DFT results

| crystal | space group | case | method | remark | result | observed |
|---|---|---|---|---|---|---|
| hexagonal TaB2 | P6/mmm | in the unit cell of VB2 | DFT (r2SCAN) | - | softest optical mode frequency at q = 0 (negative if unstable) 549.4 cm-1 | - |
| monoclinic SnVTe4 | P2/m | in the unit cell of VPtTe4 | rVV10 | - | electronic density of states near the Fermi level (within about 0.2 eV) 0.865 states/eV per atom; spin polarisation near the Fermi level 36.79 %; maximum site-projected spin moment 1.170 μ_B | - |
| Ta5ZrC3Si3 | Cm | - | PW91 | - | theoretical energy band gap 0.00 eV | - |
| monoclinic ordered Zr0.25Ti0.75O2 | P2/m | ε_biax = -3% in the (010) plane | DFT (PBEsol) | - | strain-induced change in total energy 23.32 meV per atom; direction-averaged in-plane stress σip (positive for tension) -11.77 GPa | - |
| pyrite-type NiS2 | - | - | DFT (LDA) | - | theoretical energy band gap 0.00 eV | band gap = 0.27 eV |
| rhombohedral PbCaF4 | R-3m | - | WC | - | bulk modulus 86 GPa | - |
| Ga4Te2SeS | P3m1 | +2.4% biaxial strain in the (0001) plane, other dimensions held | PBE+D3(BJ) | - | strain-induced change in total energy 9.238 meV per atom; direction-averaged in-plane stress σip (positive for tension) 2.223 GPa | - |
| hexagonal MoN | P6_3/mmc | P = 4 GPa | PET-OMAD-S (machine-learned potential) | - | volume 9.7 Å^3/atom | MoN (P63mc) at ambient pressure: volume = 10.01 Å³/atom (diffraction) |
| YGa2AlN4 | P-42m | - | revTPSS | - | average electron effective mass 0.20 m_e | - |
| tetragonal SnRuSr2O6 | P4/mcc | - | DFT (PBEsol) | - | electronic density of states near the Fermi level (within about 0.4 eV) 0.336 states/eV per atom; spin polarisation near the Fermi level -51.73 %; maximum site-projected spin moment 1.064 μ_B; relative energy E_rel (reference: I4/m ordering) -8.947 meV per atom | - |
| BeO | F-43m | - | DFT (LDA) | - | ⟨ε∞⟩ 3.107; zero-frequency electronic refractive index (directional average) 1.763; linear birefringence (e-ray index minus o-ray index) 0.000 | BeO (bromellite, P63mc): size of the birefringence = 0.015 (at 589 nm); BeO (hexagonal, P63mc): refractive index = 1.719 (293 K); BeO (wurtzite, P63mc): electronic permittivity = 3 |
| rhombohedral ScSbSe2Te | R3m | - | DFT (LDA) | - | C13 19.44 GPa; C33 54.10 GPa; C44 19.89 GPa | - |
| orthorhombic CoMnSc | Imma | - | DFT (PBEsol) | not the ground state | unit-cell parameter a 4.552 Å; unit-cell parameter b 4.991 Å; lattice parameter c 6.967 Å; mass density 6.665 g/cm^3; ⟨dNN⟩ 2.477 Å | - |
| Cs2Au2Br5Cl | Fmm2 | -3% biaxial strain in the (001) plane | HSE06@PBE | doubtful: the step to a band edge, which was taken from another method's bands, may not hold here | theoretical min. direct gap 0.844 eV | - |
| Ti2NbN3 | C2/m | - | PET-MAD-S 1.6 (machine-learned potential) | - | Voigt–Reuss–Hill shear modulus 130.3 GPa; Hill Young's modulus EH 334.8 GPa | - |
| tetragonal TiAl2MgO6 | P4/mmm | - | DFT (PBE) | doubtful: it includes the strain energy of another functional's geometry | formation energy -2.29 eV atom⁻¹ | - |